DFT results

With r²SCAN, we obtain for monoclinic Ni$_4$O$_5$ [C2/m, No. 12] a net magnetization of 0.22 μ_B/atom.

Experiment gives O7V3 (C2/c) a density of 3.46 g/cm³ (single crystal, macroscopic density). Calculations on hexagonal O$_7$V$_3$ [P6$_3$/m, No. 176] with r²SCAN yield a mass per unit volume of 2.85 g cm⁻³, a signed distance to the hull of all other phases (positive above) of 33 meV/atom, a cohesive energy of 5.88 eV/atom and an electronic density of states at the Fermi level N(E$_F$) of 0.16 per eV per atom.

Calculations on hexagonal Os$_3$Si$_2$U [P6/mmm, No. 191] with r²SCAN (remark: the magnetic order is undecided) yield a net magnetization of 0.28 μ_B/atom.

Calculations on monoclinic In$_2$O$_6$RbSb [C2/m, No. 12] with r²SCAN yield a ΔH$_f$ of -1.77 eV/atom.

Calculations on tetragonal CaMnO$_4$ [I4$_1$/amd, No. 141] with r²SCAN yield a volume per atom of 13.5 Å3/atom.

Calculations on Cu4CrBr7 [F-43m] with r²SCAN+U yield a largest atom-resolved magnetic moment of 3.54 μB, a magnetization of 0.11 T, an absolute value of the spin polarization at E$_F$ of 93 % and a FM stabilisation energy against the most favourable competing order of 31 meV per magnetic atom.

With r²SCAN, we obtain for tetragonal AlC$_2$La$_2$Re$_4$Si$_3$ [P4mm, No. 99] a volume per atom of 15.9 Å3/atom.

With HSE, we obtain for rhombohedral AcF$_2$LiTe [R-3m, No. 166] a ΔH$_f$ of -3.03 eV/atom.

Calculations on La2PtSi2 [Cmcm] with r²SCAN yield a mass per unit volume of 7.37 g cm⁻³, a signed distance to the hull of all other phases (positive above) of 46 meV/atom, a cohesive energy of 5.61 eV/atom and an electronic density of states at the Fermi level N(E$_F$) of 0.63 per eV per atom.

With GGA-PBE, we obtain for Li4LaMg4Al4 [I4/mmm] a volume per atom of 19.6 Å3/atom.

With GGA-PBE, we obtain for Hf7O8N4 [P1] (compare: mixture) a PBE-optimized volume of 12.18 Å3/atom and an energy of formation calculated with the PBE functional of -2.744 eV/atom.

With r²SCAN, we obtain for monoclinic Mg$_2$Mn$_3$N$_{10}$Si$_5$ [Cm, No. 8] a ΔH$_f$ of -1.12 eV/atom.

Calculations on monoclinic NaO$_4$ [C2/m, No. 12] with r²SCAN yield a volume per atom of 12.9 Å3/atom.

In experiments on NbSe2 (P63/mmc), the band gap is 0 eV (a metal, no gap). With vdW-DF-cx, we obtain for hexagonal NbSe$_2$ [P-6m2, No. 187] a computed bandgap energy of 0.00 eV.

Calculations on orthorhombic Ba(OH)F·H$_2$O [Pmm2, No. 25] with r²SCAN+rVV10 yield a ΔH$_f$ of -2.04 eV/atom.

Calculations on tetragonal Co$_2$HfSi$_2$ [I4/mmm, No. 139] with GGA-PBE yield a G-modulus of 108 GPa and a Young's modulus E of 272 GPa.

Measurements on BaFe2O4 (Cmc21) find a volume of 15.40 Å³/atom (diffraction). Calculations on monoclinic BaFe$_2$O$_4$ [P2$_1$, No. 4] with r²SCAN+U yield a volume per atom of 16.3 Å3/atom.

Calculations on CdFeBr4 [R-3m] with r²SCAN+rVV10 yield a computed minimum direct energy gap of 0.63 eV.

With r²SCAN, we obtain for monoclinic Ag$_3$Cl$_2$F$_4$ [C2/m, No. 12] a ΔH$_f$ of -1.01 eV/atom.

Calculations on Na2TlInTe4 [I-4] with HSE yield a volume per atom of 39.5 Å3/atom.

With r²SCAN, we obtain for orthorhombic OsSiTi [Pnma, No. 62] (no spin) a mass per unit volume of 10.13 g cm⁻³, a cohesive energy of 6.63 eV/atom and an electronic density of states at the Fermi level N(E$_F$) of 0.086 per eV per atom.

Calculations on orthorhombic Cs$_2$F$_5$HV$_2$ [Ama2, No. 40] with r²SCAN+U yield a mass per unit volume of 4.66 g cm⁻³ and a signed distance to the hull of all other phases (positive above) of 12 meV/atom.

With r²SCAN+rVV10, we obtain for orthorhombic Cl$_2$O$_2$W [Fmm2, No. 42] a net magnetization of 0.00 μ_B/atom.

With HSE, we obtain for rhombohedral Mg$_3$O$_6$Te [R-3, No. 148] a computed minimum direct energy gap of 5.40 eV.